Al4Te2SeS in P3m1 (-0.8% biaxial strain in the (0001) plane) was studied in PBE0@PBE, where its calculated lowest direct bandgap equals 2.683 eV. Within PBE+D3(BJ), trigonal W₃MoS₇Se in P3m1 (-1% uniaxial strain along [1-100]) is found to have a calculated lowest direct bandgap of 1.574 eV. Within HSE06@PBE, rhombohedral C₃Si in R3m is found to have a calculated lowest direct bandgap of 4.219 eV. Within PBE0, cubic In₃GaP₄ in P-43m (on the lattice of In3GaAs4) is found to have a calculated lowest direct bandgap of 1.710 eV. In the lab, In0.75Ga0.25P (P63mc) shows a band gap of 1.6 eV (nanostructure, 10 K, photoluminescence assigned to band-to-band emission).